crystal & symmetry & case & theory & result & observed \\
\hline
cubic VGaF₃ & Pm3̄m & +2% biaxial strain in the (001) plane, other dimensions held & HSE & calculated band gap Eg 1.87 eV & - \\
AlB2-type CrB₂ & - & +0.5% uniaxial strain along [0001] & DFT-LDA & density of states within about 0.4 eV of the Fermi energy 0.667 states/eV per atom; highest spin magnetic moment among all atomic sites 1.408 Bohr magnetons & unstrained CrB2 (hexagonal C32 (AlB2-type), P6/mmm): ordered moment 0.5 μB (single crystal, for Cr, neutron scattering) \\